Simulation summary

Compound  Space group  Case  Method  Remark  Result  expt.
B8 BaO  -  input structure in space group P63/mmc  PET-MAD-S 1.6 (machine-learned potential)  -  volume per atom 21 Å³/atom  -
CoNi5  P-62m  constrained to the CoPd5 lattice  r²SCAN  -  total magnetic moment per atom 1.0 μB/atom  -
WV3C4  Pmm2  -  MACE-MPA-0 (machine-learned potential)  -  lowest q = 0 optical phonon frequency ν_opt (minus sign if imaginary) 152.2 cm⁻¹  -
SnZnS2  P-3m1  -  rSCAN  doubtful: it includes the strain energy of another functional's geometry  enthalpy of formation -0.4 eV/atom  -
ZnCdSSe  Cm  -1% (001) biaxial strain  r²SCAN  -  volume per atom 24 Å³/atom  -
CsK2TlCl4  P2/m  +2.4% (001) biaxial strain  GGA-PBEsol  -  theoretical band gap 4.0 eV  -
BaFeTeO6  P312  -  SevenNet-l3i5 (machine-learned potential)  -  lowest q = 0 optical phonon frequency ν_opt (minus sign if imaginary) 81.66 cm⁻¹  -
CsHgF  P4/nmm  -  B3PW91  -  theoretical E_g (direct) 2.963 eV  -
YTi2  R-3m  constrained to the YSc2 lattice  r²SCAN  -  density of states N(E) averaged over approximately E_F ± 0.2 eV 1.545 states/eV per atom; ⟨v_F⟩ 1.790 10⁵ m/s; direction-averaged ω_p 2.275 eV; intraband plasma frequency ω_p (E ∥ ab) 2.550 eV; mean ρ_0 × λ over crystal directions 21.09 10⁻¹⁶ Ω m²; basal-plane ρλ 16.62 10⁻¹⁶ Ω m²  -
KLiBe2As2  P-3m1  -  LDA  -  theoretical E_g (direct) 1.367 eV  -
MgScTa  P3m1  -  PET-MAD-S 1.6 (machine-learned potential)  -  bulk modulus B_0 72 GPa  -
TaW2Mo  F-43m  -  PET-OMAD-S (machine-learned potential)  -  bulk modulus B_0 260 GPa  -
Mg3Si2  P4/mbm  -  HSE  -  volume per atom 19 Å³/atom  -
LiCdPTe4  I-4  -  optB88-vdW  -  lowest q = 0 optical phonon frequency ν_opt (minus sign if imaginary) 25.56 cm⁻¹  -
orthorhombic V2O5  Pmmn  -3% (100) biaxial strain  r²SCAN  without LO-TO splitting  highest phonon wavenumber at q = 0 (without LO–TO splitting) 1052 cm⁻¹  unstrained V2O5 (Pmmn): highest zone-centre phonon = 992 cm⁻¹ (Raman spectroscopy)
NbPt4  I4/m  -  LDA  doubtful: it includes the strain energy of another functional's geometry  enthalpy of formation -0.5 eV/atom  -
Heusler LuCu2In  Fm-3m  -  LDA  -  volume per atom 16 Å³/atom  volume = 17.24 Å³/atom (diffraction)
BaCuGe3  I4mm  -  MACE-MPA-0 (machine-learned potential)  -  elastic stiffness c44 27.35 GPa; Voigt-Reuss-Hill Poisson ratio ν_VRH 0.314; polycrystalline longitudinal sound velocity 3.717 km s⁻¹; v_t (polycrystal) 1.935 km s⁻¹; elastic-constant Debye temperature T_D 229.9 K  -
Pt2AgS3  P-3m1  -  GGA-PBEsol  -  elastic stiffness c44 16.69 GPa; maximum zone-centre phonon frequency ω_max of the modelled cell 358.6 cm⁻¹; Voigt-Reuss-Hill Poisson ratio ν_VRH 0.351; polycrystalline longitudinal sound velocity 3.460 km s⁻¹; v_t (polycrystal) 1.658 km s⁻¹; elastic-constant Debye temperature T_D 211.9 K  -
ordered Sn0.2Ge0.8  R3m  uniaxially strained by +0.8% along [0001]  PET-OMat-S (machine-learned potential)  -  volume per atom 27 Å³/atom  -
Li2ZrP2  P-3m1  -  PET-OMat-S (machine-learned potential)  without LO-TO splitting  highest phonon wavenumber at q = 0 (without LO–TO splitting) 418 cm⁻¹  -
HfTa3Pd2Si4  Cm  -  r²SCAN  -  volume per atom 15 Å³/atom  -
RbNaTe  P4/nmm  -  G0W0+BSE  -  RI at 589 nm (incl. excitons) 2.209  -
ordered Sn0.1Si0.3Ge0.6  Cm  +2.25% [010]/[100] shear strain  HSE  -  mean NN distance 2.420 Å; shortest Si–X distance (X in the first shell) 2.398 Å; d_max from Si to its first coordination shell 2.583 Å  -